Simulation summary

InAl2As3 (P3m1) by DFT (LDA) -> harmonic mean of the directional hole effective masses 0.162 mₑ
Rb2NaRhF6 (Fm-3m, #225), at the lattice parameters of K2NaRhF6 by DFT (LDA) -> harmonic mean of the directional hole effective masses 6.162 mₑ
Ga2AlP2As (I-4m2) by DFT (r2SCAN) -> harmonic mean of the directional hole effective masses 0.250 mₑ
wurtzite BP by DFT-PBEsol -> harmonic mean of the directional hole effective masses 0.363 mₑ, Voigt–Reuss–Hill shear modulus 163.7 GPa, aggregate Young's modulus Y (VRH) 371.8 GPa, elastic constant C11 412.7 GPa, elastic constant C12 63.33 GPa; vs experimental value: BP (F-43m): shear modulus = 136 GPa, Young's modulus = 324 GPa
cubic GaP by GLLB-SC -> harmonic mean of the directional hole effective masses 0.242 mₑ; vs experimental value: hole mass = 0.67 m_e (300 K)
cuprite Cu2O, P = 4 GPa by DFT (LDA) -> harmonic mean of the directional hole effective masses 0.340 mₑ; vs experimental value: Cu2O (Pn-3m) at ambient pressure: hole mass = 0.58 m_e (cyclotron resonance)
MgZn2O3 (I4/mmm, #139), -2.25% [001] uniaxial strain, lateral dimensions fixed by DFT-PBEsol (remark: doubtful) -> harmonic mean of the directional hole effective masses 1.082 mₑ, tension-positive uniaxial stress -7.296 GPa
cubic Li3Sb, [110] axis strained uniaxially by -0.8% by PBEsol+D3 -> harmonic mean of the directional hole effective masses 0.271 mₑ, strain-induced change in total energy 0.241 meV per atom, tension-positive uniaxial stress -0.609 GPa
MgZnSe2 (R-3m) by PW91 (remark: doubtful) -> harmonic mean of the directional hole effective masses 0.574 mₑ
Al2GaN3 (I4/mmm), on the lattice of Sc2GaN3 by rev-vdW-DF2 -> harmonic mean of the directional hole effective masses 0.753 mₑ
B2PN (Cm, #8) by DFT-PBE -> harmonic mean of the directional hole effective masses 0.490 mₑ
HfPtSi (F-43m), +2.4% biaxial strain in the (001) plane, other dimensions held by GLLB-SC -> harmonic mean of the directional hole effective masses 0.385 mₑ
Ruddlesden-Popper Ba2SnO4 (I4/mmm, #139), P = 1.5 GPa by DFT-PBEsol -> harmonic mean of the directional hole effective masses 1.620 mₑ
2H-AgGaO2 by DFT (r2SCAN) (remark: doubtful) -> harmonic mean of the directional hole effective masses 1.330 mₑ
cubic BaCl2 by DFT-PBEsol -> harmonic mean of the directional hole effective masses 1.118 mₑ
wurtzite ZnS, (0001) in-plane biaxial strain of -3% by DFT-PBE -> harmonic mean of the directional hole effective masses 0.450 mₑ; vs experimental value: unstrained ZnS (P63mc): hole mass = 1.4 m_e (along c, top)